Compound  Symmetry  System  Theory  Remark  Result  measured
IrV7  Im-3m, no. 229  -  r2SCAN  -  E_form -0.30 eV atom⁻¹  -
SrLi4P2  R-3m, no. 166  -  r2SCAN  -  ρ 2.36 g cm⁻³; formation energy with respect to competing phases -13 meV/atom; cohesive energy of the solid 3.09 eV atom⁻¹  -
Ni8Sc3Ca  R3m, no. 160  -  r2SCAN  -  net magnetization 0.00 μB per atom  -
La3GdO  Pm-3m  -  r2SCAN  -  phonon MFP at 50% of cumulative κL at 300 K from the Boltzmann transport equation with r2SCAN 29.0 nm; Γ_4ph/Γ_total of heat-carrying phonons at 300 K (r2SCAN, BTE) 17.0 %  -
Ni4Pr3Si4  Immm, no. 71  -  r2SCAN  4f levels left out  calculated bandgap 0.00 eV  -
HgAg2SiTe3Se  Cm, no. 8  -  AMSET (on HSE06's bands)  -  electron mobility in the photodiode 292.2 cm²/Vs; μp in the photodiode 114.5 cm²/Vs  -
In3AsSe3  R3m, no. 160  (11-20) face  r²SCAN+rVV10  -  surface formation energy 0.28 J m-2  -
Y4Te7  C2/m, no. 12  -  r²SCAN+rVV10  -  net magnetization 0.00 μB per atom  -
Ga2TeSe2  I41md  (110) surface  r2SCAN  -  surface formation energy 0.40 J m-2  -
Fe11O12  P-1, no. 2  -  r²SCAN+U  -  E_form -1.47 eV atom⁻¹  -
Zn3TeSe2  Imm2, no. 44  wavelength: 580, thickness: 500, diameter: 5, bias: 0, gap: HSE06, bands: semilocal  AMSET (on r²SCAN's bands)  -  electron mobility in the photodiode 544.1 cm²/Vs; μp in the photodiode 81.5 cm²/Vs  -
CaV2O6  C2/m  -  r²SCANh  without LO-TO splitting  highest Γ-point phonon frequency 1027 cm-1  highest zone-centre phonon = 958 cm⁻¹ (powder, Raman spectroscopy)
OsSbSe  P21/c  -  r²SCAN+rVV10  -  lattice contribution to the thermal conductivity along a at 300 K (Boltzmann transport, r2SCAN functional) 23.52 W/m·K; κL along b at 300 K (r2SCAN, phonon BTE) 21.15 W/m·K; c-axis phonon thermal conductivity κph at T = 300 K (Boltzmann transport equation, r²SCAN meta-GGA) 23.20 W/m·K; phonon MFP at 50% of cumulative κL at 300 K from the Boltzmann transport equation with r2SCAN 91.9 nm; r2SCAN-BTE orientationally averaged lattice thermal conductivity at 300 K in the isotopically pure limit 23.91 W/m·K; Γ_4ph/Γ_total of heat-carrying phonons at 300 K (r2SCAN, BTE) 2.2 %  -
AlTi2O5  Cmc21  -  r²SCANh  -  E_form -3.29 eV atom⁻¹  -
LaCoSi3  I4mm  -  r2SCAN  -  incompressibility 120 GPa  -
Pd13Ge2  P-1, no. 2  (1-21) face  r2SCAN  -  workfunction 5.00 eV  -
MnGa2O2F4  P42/mnm  -  r2SCAN  -  maximum local moment m_max 4.07 Bohr magnetons; volume magnetization μ0M 0.00 T; energy gain of the FM state over the most stable alternative spin configuration -2 meV per magnetic atom  -
YIn2Sn  P4/mmm  -  r²SCAN+rVV10, with independent particles  -  k (film, λ = 193 nm) 2.28; n_film(193 nm) 0.67  -
Nb4Bi2CaNa2O15  Cmc21, no. 36  -  r2SCAN  -  cell volume per atom 12.8 A^3/atom  -
ordered CuGaTe1.5Se0.5  C2, no. 5  temperature: 300  HSE06  -  κph at 300 K along the most thermally conductive direction, from the BTE at the HSE06 level 8.05 W/m·K; average isotopically pure lattice thermal conductivity at 300 K (BTE, HSE06) 7.60 W/m·K; fraction of the scattering of heat-carrying phonons arising from four-phonon (4ph) processes in an HSE06 Boltzmann transport calculation at 300 K 13.5 %; phonon MFP at 50% of cumulative κL at 300 K from the HSE06 Boltzmann transport equation 126.7 nm; lattice thermal conductivity along the a axis at 300 K from the Boltzmann transport equation with HSE06 7.96 W/m·K; κph,b (300 K, HSE06 BTE) 7.11 W/m·K  -
AlGd3O6  Cmc21, no. 36  -  r2SCAN  the magnetic order is undecided  maximum local moment m_max 6.86 Bohr magnetons; volume magnetization μ0M 0.60 T; energy gain of the FM state over the most stable alternative spin configuration -3 meV per magnetic atom  -
RhLa4O7  C2/m, no. 12  -  r2SCAN  the magnetic order is undecided  net magnetization 0.08 μB per atom  -
Zn2MgSe3  Cmc21, no. 36  -  an optimally tuned hybrid with spin-orbit coupling  -  calculated bandgap 3.66 eV  -
ZnSr3O4  R-3c, no. 167  -  r2SCAN  -  net magnetization 0.00 μB per atom  -